DFT results

We ran LDA on FeO6Sr2Ti in Fm-3m (on the lattice of Sr2HfFeO6) and found that its average DOS within approximately ±0.2 eV of the Fermi level is 0.298 states/eV per atom, its electron spin polarization in an energy window around EF is 10.16 % and its maximum local spin moment is 2.947 μ_B.

When In2O3 in Pbcn is calculated with PBE, the volume is 12.8 Å^3/atom. As measured, In2O3 (R-3c) has a volume of 12.61 Å³/atom (diffraction).

We ran r2SCAN on ordered SnHf0.5Ti0.5O3 in Fm-3m and found that its CBM effective mass is 0.26 m_0.

When CoNO2Sr in P4/mmm (+2.4% uniaxial strain along [110]) is calculated with PBEsol, the average Poisson strain is -0.455 %.

When ordered Al0.125In0.125Ga0.75As in I-42m (-1% uniaxial strain along [100]) is calculated with HSE06@PBE, the calculated direct band gap is 1.451 eV.

We ran PBE on wurtzite InSb in P63mc (+1.6% uniaxial strain along [1-100], other dimensions held) and found that its mean nearest-neighbour distance is 2.873 angstrom, its smallest first-neighbour distance of antimony is 2.873 angstrom and its d_max from Sb to its first coordination shell is 2.882 angstrom.

We ran r2SCAN on WZrN2 in Pmma and found that its volume is 11.1 Å^3/atom.

When ordered W0.5Mo0.5S2 in Cm (-3.6% biaxial strain in the (100) plane, other dimensions held) is calculated with GFN1-xTB (tight binding), the hole eff. mass (directional harmonic avg.) is 0.833 m_0, the strain energy is 32.82 meV atom⁻¹ and the average in-plane normal stress (+ tensile, − compressive) is -9.161 GPa.

When Mn2SSe in R-3m is calculated with PBEsol (remark: not the ground state), the net magnetization is 2.07 Bohr magnetons per atom.

When Al3InN4 in I4/mmm (+2.4% uniaxial strain along [001]) is calculated with r2SCAN, the CBM effective mass is 0.34 m_0.

When Al3As2Sb in P3m1 is calculated with PBE+D2, the hole eff. mass (directional harmonic avg.) is 0.236 m_0.

We ran PBEsol on NbO6ScSr2 in P4/mmm and found that its density is 5.181 g cm⁻³, its mean nearest-neighbour distance is 2.148 angstrom, its a-axis lattice constant is 5.701 angstrom, its c-axis lattice parameter is 4.033 angstrom and its average nearest-neighbor distance at the 6-coordinate Sc site is 2.063 angstrom.

When S2Se2SnZr in C2 (+3% uniaxial strain along [010], other dimensions held) is calculated with PBE, the strain energy is 1.309 meV atom⁻¹ and the uniaxial stress (+ tensile, − compressive) is 0.592 GPa.

When Fe2S3 in R-3c (+1.6% biaxial strain in the (0001) plane, other dimensions held) is calculated with CHGNet 0.3.0 (machine-learned potential), the strain energy is 6.860 meV atom⁻¹ and the average in-plane normal stress (+ tensile, − compressive) is 4.238 GPa.

When an ultrathin sheet of GeP (+1.2% biaxial strain in its plane) is calculated with HSE06@PBE, the calculated direct band gap is 2.444 eV.

We ran r2SCAN on ordered Sn0.5Ge0.5Pb3 in P-42m (+0.75% biaxial strain in the (001) plane) and found that its lattice strain Δd/d0 of the (001) planes is -0.966 %.